Formula; Space group; Case; measured; Theory; Remark; Volume [Å³/atom]
Ti2Co3Rh3; R-3m; -; -; r2SCAN; -; 12.7
In2Ti6N; P-3m1; at a pressure of 3 GPa; -; PBEsol; -; 15.5
CoZn; Pmmn; -; -; SCAN+rVV10; doubtful: it relaxed to a cell whose proportions differ from the given one's by over 8%; 12.0
Ni2ZrSi; P63/mmc; -; -; SevenNet-l3i5 (machine-learned potential); -; 14.0
FeSrN2; Cmce; -; -; PBEsol; -; 13.6
Cu3NbSe4 (copper niobium selenide); I-42m; -; -; PBEsol; -; 21.3
Ga3Co4V; I4/mmm; -; -; PBEsol; -; 11.5
BiLuSr2O6; C2/m; +1.6% (010) biaxial strain; -; PBEsol; -; 14.8
TiCu2; Cmcm; -; -; EAM (force field); doubtful: it relaxed to a cell whose proportions differ from the given one's by over 8%; 13.9
BiPd2Te; P-6m2; -; -; r2SCAN+D3(BJ)-ATM+SOC; -; 22.0
Co2BaGe; P63/mmc; at a pressure of 6 GPa; -; PBEsol; -; 18.7
B1 indium mononitride; -; -; InN (P63mc): volume 15.39 Å³/atom (diffraction); rSCAN; -; 12.6